OFR2 predicts that Y2Pt4PbGa (space group P-3m1) has a density of states within about 0.2 eV of the Fermi level of 0.551 states/eV per atom.
LDA gives ZnIn2GeN4 (space group I-42m) an energy of formation of -0.4 eV/atom.
LDA predicts that BiSeBr (space group P3m1) has a median energy of the optical transitions of 3.618 eV.
PET-OMat-S (machine-learned potential) predicts that LiHgSeH (space group R-3m) has a volume of 19 Å³/atom.
r2SCAN+D3(BJ) predicts that C8H12S4 (space group P-1) (remark: doubtful) has a mean electron mass of 2.53 m_e.
HSE06 predicts that Cu2PbAs2 (space group I-42d) has a computed band gap of 0.0 eV.
PBEsol predicts that AgPtCuAl5 (space group P4mm) (uniaxial [001] strain of -0.75%) has a density of states within about 0.2 eV of the Fermi level of 0.297 states/eV per atom, an energy relative to the unstrained cell of 0.345 meV/atom and a uniaxial stress, positive in tension of -0.885 GPa.
r2SCAN gives Cu2ZnSnS2Se2 (space group P1) a volume of 21 Å³/atom.
r2SCAN+D3(BJ) predicts that Se2S (space group P2_1) has a volume of 27 Å³/atom.
LDA predicts that VCo3 (space group P63/mmc) (-3% biaxial strain in the (10-10) plane) has a density of states within about 0.4 eV of the Fermi level of 1.015 states/eV per atom.
PET-OMat-S (machine-learned potential) gives Nb2Co2GeSi (space group Pmc2_1) a lowest optical phonon at the zone centre (negative if imaginary) of 116.8 cm⁻¹.
r2SCAN+D3(BJ) predicts that C12H14N4O6Zn (space group P-1) (P = 2 GPa) has a lowest optical phonon at the zone centre (negative if imaginary) of 42.36 cm⁻¹.
BEEF-vdW gives TiZrS2Se2 (space group C2/m) a density of states within about 0.2 eV of the Fermi level of 0.102 states/eV per atom.
MS1 gives Pr2ZrO2 (space group I4/mmm) (remark: doubtful: the cells may be in different spin or electronic states, so their differences needn't come from the stated change) a net moment of 0.2 μB/atom.
r2SCAN gives Ta2CrRu (space group P4/mmm) an elastic Debye temperature of 378.1 K.
HSE06 gives Mn2Rh3Sb (space group P-3m1) a net moment of 1.7 μB/atom.
r2SCAN predicts that Al3Te2Se2 (space group C2/m) ((100) plane strained biaxially by +1.5%) has a lattice constant a of 12.66 Å, a lattice constant b of 3.912 Å, a lattice constant c of 6.924 Å, a density of 4.843 g/cm³, a mean distance to the nearest neighbour of 2.613 Å and a shortest distance from Al to its first shell of neighbours of 2.537 Å.
PBEsol gives Fe2Pd5 (space group Immm) (constrained to the Fe2Co5 lattice) a computed band gap of 0.0 eV.
PBEsol predicts that Gd2InO2 (space group I4/mmm) has a density of states within about 0.2 eV of the Fermi level of 0.686 states/eV per atom, a spin polarisation near the Fermi level of -15.74 % and a largest spin moment on one atom of 6.765 μB.
r2SCAN+D3(BJ) predicts that C8H6Se2 (space group P2_1/c) (P = 1.5 GPa) has a longest distance from C to its first shell of neighbours of 1.428 Å and a change in volume of -9.052 %.
B1WC predicts that SrBi2S4 (space group Cmcm) has a computed band gap of 1.6 eV.
SevenNet-l3i5 (machine-learned potential) gives FePdNi (space group Amm2) a volume of 13 Å³/atom.
PBEsol gives ZrHg2Sb (space group I-4m2) a density of states within about 0.2 eV of the Fermi level of 0.530 states/eV per atom and a mean Fermi velocity of 4.287 10⁵ m/s.
r2SCAN+rVV10 gives P (space group P4_2/mnm) a reflectance at 589 nm of 63.85 %, a refractive index at 589 nm of 4.451, an extinction coefficient at 589 nm of 4.421, a refractive index at 193 nm of 1.183 and an extinction coefficient at 193 nm of 2.263. Experiment gives P (I-43m) a refractive index of 2.1442 (at 589 nm, isotropic form).
HSE06+D3(BJ) predicts that Se (space group C2/c) has a computed smallest direct gap of 1.348 eV. In experiments on Se (P3221), the smallest direct gap is 1.95 eV (at an unstated temperature).
GFN1-xTB (tight binding) predicts that SiGe3 (space group P-4m2) has a lowest optical phonon at the zone centre (negative if imaginary) of 70.91 cm⁻¹.
HSE06 predicts that SrLu2HfO6 (space group R-3) has a computed band gap of 5.6 eV.
PBEsol predicts that BaSrSTe (space group R3m) has a hole mass (harmonic mean over directions) of 0.443 m_e, a shear modulus (Hill average) of 23.47 GPa, a Young's modulus (Hill average) of 58.97 GPa, an elastic constant C11 of 68.25 GPa and an elastic constant C12 of 22.67 GPa.
PBEsol gives HfFeBC (space group P4/nmm) (+1.5% biaxial strain in the (001) plane) (remark: not the ground state) a volume of 11 Å³/atom.
r2SCAN+D4 gives C6H3Cl2NO2 (space group P2_1/m) a mean electron mass of 2.48 m_e.
PBEsol predicts that TiAu4Zn3 (space group I4_1/amd) has a density of states within about 0.4 eV of the Fermi level of 0.551 states/eV per atom and an energy relative to the P4/mmm order of 16.01 meV/atom.
vdW-DF predicts that Ba2Na4Sn2SeS5Te2 (space group Cm) has a hole mass (harmonic mean over directions) of 1.304 m_e.